First-principles data

| Compound | Symmetry | Case | Functional | Remark | Result | measured |
|---|---|---|---|---|---|---|
| zirconium silicate | F-43m | - | DFT-LDA | - | K0 111 GPa | ZrSiO4 (zircon, tetragonal, I41/amd): bulk modulus = 227 GPa (single crystal, high-pressure single-crystal XRD) |
| In3Ga4As7 | R3m | - | DFT (PBE) | doubtful: it includes the strain energy of another functional's geometry | ΔHf -0.26 eV atom⁻¹ | - |
| Ga4In3Sb7 | R3m | - | PET-OMat-S (machine-learned potential) | - | ΔHf -0.11 eV atom⁻¹ | - |
| Al2PAs | Pmn21 | - | PET-OMAD-S (machine-learned potential) | - | V/N 21.6 Å^3/atom | - |
| α-tin selenide | - | under biaxial strain of +2.4% in the (100) plane | rev-vdW-DF2 | - | mh* (harmonic average over directions) 0.318 m₀; elastic strain energy 7.303 meV atom⁻¹; average in-plane stress (tensile positive) 1.685 GPa | unstrained SnSe (orthorhombic, Pnma): hole mass = 0.15 m_e (density-of-states) |
| CuSe | P4/nmm | +0.8% biaxial strain in the (001) plane | PBE+D3(BJ) | without LO-TO splitting | highest-frequency Γ mode without LO–TO splitting 240 cm-1 | unstrained CuSe (hexagonal CuSe, P63/mmc): highest zone-centre phonon = 262 cm⁻¹ (powder, micro-Raman spectroscopy) |
| TaTiW2 | P2/m | - | DFT (PBEsol) | - | density 15.38 g/cm³; mean nearest-neighbour distance 2.734 angstrom; cell length a 2.773 angstrom; unit-cell edge length b 4.475 angstrom; lattice parameter c 5.263 angstrom; conventional-cell β 99.67 degrees | - |
| TiVO4 | P2_1/c | -2.4% strain along the [100] axis, no transverse cell relaxation | DFT (PBE) | - | mean nearest-neighbour distance 1.915 angstrom; shortest bond length from O to its first coordination sphere 1.897 angstrom; first-shell O bond distance (max.) 1.967 angstrom | - |
| Hg6SSe2Te3 | P3m1 | +5.4% shear strain between [0001] and [1-100] | r2SCAN meta-GGA | - | elastic strain energy 3.470 meV atom⁻¹; shear stress σs 0.647 GPa | - |
| HgIn | R-3m | under biaxial strain of +1.2% in the (0001) plane | r2SCAN meta-GGA | doubtful: the k-mesh, or the interpolation on it, may be too coarse; without LO-TO splitting | highest-frequency Γ mode without LO–TO splitting 120 cm-1 | - |
| CaZrSi2 | Amm2 | using the SrZrSi2 cell parameters | DFT (PBEsol) | - | density of states at the Fermi energy 0.467 states/eV per atom; mean Fermi velocity ⟨vF⟩ 4.372 10⁵ m/s | - |
| TaVSe5 | I4mm | using the TaNbSe5 cell parameters | RPBE | - | electronic density of states near the Fermi level (within about 0.2 eV) 0.565 states/eV per atom; near-EF spin polarization 47.93 %; maximum local spin moment 1.060 μB | - |
| ordered In0.75Ga0.25P | Cm | - | PET-MAD-S 1.6 (machine-learned potential) | - | V/N 24.3 Å^3/atom | - |
| lead hafnate | I4/m | - | SevenNet-0 (machine-learned potential) | - | ΔHf -2.57 eV atom⁻¹ | - |
| AlBNAs | P-6m2 | - | HSE06 hybrid DFT | - | theoretical minimum direct band gap 1.285 eV | - |
| PdTe2 | P-3m1 | - | vdW-DF-cx | - | ρλ figure of merit for c-axis transport 13.40 10⁻¹⁶ Ω m² | - |